Simulation summary

## Th₃As₂N₂ (#12)
r²SCAN results
compression modulus: 100 GPa

## ErNiO3 (Pnma)
r2SCAN+DMFT at 600 K, paramagnetic results
remark: 4f moments left out
largest equal-time local moment ⟨m_z²⟩^(1/2) from dynamical mean-field theory (DMFT): 1.74 Bohr magnetons
max. long-lived local moment m_z (DMFT, PM phase): 1.59 Bohr magnetons

## Y12Ni6Pb (Im-3), (310) surface
r²SCAN results
specific surface energy: 1.2 J/m^2

## Sr2BeO3 (Cmce)
r²SCAN results
compression modulus: 107 GPa

## stannite-type SnMgCu₂S₄
derived from AFQMC on cohesion (with the RPA's size correction) results
correlation energy contribution to cohesion: 1.68 eV/atom

## zinc-blende HgSe (F-43m)
r²SCAN results
formation energy: -0.2 eV/atom
expt.: formation enthalpy = -58.6 kJ/mol (sphalerite)

## Hg₃S₂F₂ (#199)
GW (G0W0@HSE06) results
calculated E_g: 3.9 eV

## La11V12O36 (P1)
r²SCAN results
calculated E_g: 0.1 eV

## Bi₂Mg₂Sr (#164)
r²SCAN results
formation energy: -0.8 eV/atom

## VCu₂RbS₄ (#40)
HSE results
calculated E_g: 2.1 eV
expt.: band gap = 1.45 eV (optical measurement)

## MnZn₃S₄ (#156)
HSEsol results
calculated E_g: 3.3 eV

## CuLiO (#139), (110) surface plane
r²SCAN results
ionization potential (IP): 3.9 eV

## Zr₄N₃ (#12), compare: mixture
PBEsol against the same mixture relaxed again results
PBEsol energy relative to the mixture of competing phases: -20 meV/atom

## CoNi3 (R-3m)
r²SCAN results
shear elastic modulus: 109 GPa
E-modulus: 280 GPa

## SnHgCs₂Se₄ (#121)
r²SCAN results
compression modulus: 20 GPa

## Rb3BAs2 (C2/c)
G0W0@r2SCAN results
calculated smallest vertical QP gap minus fundamental QP gap (G₀W₀ without e–h interaction): 0.38 eV